Benchmark for NbOCl3 (P42/mnm)

### Volume
| source | value | notes |
|---|---|---|
| PET-OMAD-S+D3(BJ) (machine-learned potential) | 21.45 Å³/atom | calculated |
| LDA | 20.68 Å³/atom | calculated |
| r²SCAN+D3(BJ) | 22.61 Å³/atom | calculated |
| r²SCAN+rVV10 | 22.54 Å³/atom | calculated |
| rev-vdW-DF2 | 22.67 Å³/atom | calculated |
| expt. | 23.40 Å³/atom | diffraction |

### Formation energy
| source | value | notes |
|---|---|---|
| r²SCAN+rVV10 | -1.974 eV/atom | calculated |
| expt. | -879.5 kJ/mol, or -1.823 eV/atom | formation enthalpy, 298 K |
| expt. | -210.5 kcal/mol, or -1.826 eV/atom | formation enthalpy, 298 K |

### Lattice constant c
| source | value | notes |
|---|---|---|
| r²SCAN+D3(BJ) | 3.792 Å | calculated |
| expt. | 3.96 Å | tetragonal |